Mo₇N₈W (#8), +1.5% biaxial strain parallel to (010)
functional: SevenNet-0 (machine-learned potential)
atomic volume: 10.5 Å^3/atom

tiemannite (HgSe), +2.4% biaxial strain parallel to (001)
functional: PET-OMat-S (machine-learned potential)
atomic volume: 31.3 Å^3/atom
expt.: unstrained HgSe (F-43m): volume 28.15 Å³/atom (diffraction)

Al₂AsInP₂ (#156)
functional: DFT (PBEsol)
atomic volume: 22.9 Å^3/atom

BiCaO₆Ta (#216)
functional: DFT (PBEsol)
atomic volume: 14.3 Å^3/atom